DFT-PBEsol run on Sn₂Si₃C₄Ge [No. 44], (010)-oriented surface, 5.1 Å film finished: electronic DOS in a window of about ±0.2 eV centered on the Fermi energy = 0.453 states/eV per atom
MS1 run on SrScP [No. 129] (remark: doubtful: it includes the strain energy of another functional's geometry) finished: formation energy = -0.95 eV atom⁻¹
WC run on BeTlCl₃ [No. 12], (110)-oriented surface, 13.5 Å film (remark: doubtful: it includes the strain energy of another functional's geometry) finished: specific surface energy = 0.07 J m-2
MACE-MPA-0 (machine-learned potential) run on Au₄InSnSb₂ [No. 139] finished: lowest zone-centre optic mode frequency (negative when imaginary) = 26.03 cm^-1
DFT-HSE06 run on Cs2Rb2OBr2 [I4/mmm] finished: calculated density = 3.640 g cm⁻³, mean NN distance = 3.034 Å, unit-cell parameter a = 5.551 Å, unit cell dimension c = 18.14 Å, ⟨dNN⟩ for Rb = 2.776 Å, ⟨dNN⟩ for Cs = 2.767 Å
DFT-HSE06 run on Zr₂CrZn [No. 123], (110)-oriented surface, 11.5 Å film finished: calculated band-gap energy = 0.00 eV
DFT-HSE06 run on MnBeTe2 [Cm] (remark: not the ground state; doubtful: the cell and its end members may not have kept one structure) finished: mixing enthalpy with respect to F4̄3m BeTe and F4̄3m MnTe = 37.04 meV/atom
DFT-HSE06 run on LiVOsSn [F-43m] finished: unit-cell parameter a = 6.157 Å, calculated density = 10.44 g cm⁻³, mean NN distance = 2.666 Å, mean interatomic distance between tin and its 8 nearest neighbouring atoms = 2.666 Å
DFT-r2SCAN run on α-silver vanadium trioxide finished: unit-cell parameter a = 10.73 Å, b lattice parameter = 9.963 Å, unit cell dimension c = 5.773 Å, calculated density = 4.760 g cm⁻³, mean NN distance = 1.807 Å, conventional unit-cell parameter β = 110.8 deg; vs measured: a = 10.45, b = 9.926, c = 5.526 Å (powder X-ray diffraction, on the paper's own axes); AgVO3 (orthorhombic): density = 5200 kg/m³
DFT-PBEsol run on BaAu₃Si [No. 12], neutral gold-site vacancy (V_Au) (8-fold site), 30-atom cell finished: electronic DOS in a window of about ±0.4 eV centered on the Fermi energy = 0.371 states/eV per atom
DFT-HSE06 run on M-YTaO4 [C2/c], C substituting for O (3-fold site), 6.25% C finished: calculated maximum bandgap in the neighbourhood of the Fermi energy = 2.547 eV, calculated energy of the lowest unoccupied state relative to the highest occupied state = 2.547 eV, total magnetization of the cell = 2 μ_B, maximum site-projected spin moment = 1.060 μ_B; vs measured: undoped YTaO4 (C2/c): band gap = 5.0 eV (transmittance)
N12 run on PtCu₃ [No. 221], ruthenium-on-platinum substitution (Ru_Pt), 1 in 8 finished: substitutional energy = 2.06 eV
N12-SX run on Fr₂KAlCl₆ [No. 225], (110)-oriented surface, 7.5 Å film finished: CBM depth below vacuum = 1.80 eV
TM run on chalcopyrite CdGeAs2 [I-42d] finished: calculated energy of the lowest unoccupied state relative to the highest occupied state = 0.000 eV
HISS run on MnPt₆Ni₅ [No. 10], (001)-oriented surface, 19.4 Å film finished: calculated band-gap energy = 0.00 eV
DFT-r2SCAN run on Rb₂Te₅ [No. 12], (001)-oriented surface, 15.3 Å film finished: CBM depth below vacuum = 2.88 eV
TM run on ScPtSn, (10-10) film, about 8 Å thick finished: electronic DOS in a window of about ±0.2 eV centered on the Fermi energy = 0.822 states/eV per atom
DFT-r2SCAN run on Fe5Ni6Ga [C2/m] finished: net magnetization = 1.51 μB per atom
DFT-r2SCAN run on Rb₂RhF₆ [No. 164], (112̄0)-oriented surface, 11.8 Å film finished: specific surface energy = 0.36 J m-2
DFT-PBEsol run on hexagonal Ti₃Sn, gallium-on-tin substitution (Ga_Sn), 1 in 6 finished: electronic DOS in a window of about ±0.4 eV centered on the Fermi energy = 1.160 states/eV per atom
PBEsol+D3(BJ)-ATM run on UAuSb₂ [No. 129], indium-on-antimony substitution (In_Sb) (8-fold site), 1 in 16 (remark: doubtful: it includes the strain energy of another functional's geometry) finished: substitutional energy = 0.72 eV
DFT-HSE06 run on HfAuIn [Cmcm], (001) surface, 5.1 Å film finished: work function Φ = 3.90 eV
HSE06+D3 run on InGa₅TeSe₅ [No. 8], ultrathin sheet, 2 layers finished: calculated minimum direct band gap = 2.153 eV
SOGGA run on Pd₉Cu₂Zn [No. 123], neutral palladium-site vacancy (V_Pd) (site 1 of 4), 48-atom cell finished: electronic DOS in a window of about ±0.4 eV centered on the Fermi energy = 0.944 states/eV per atom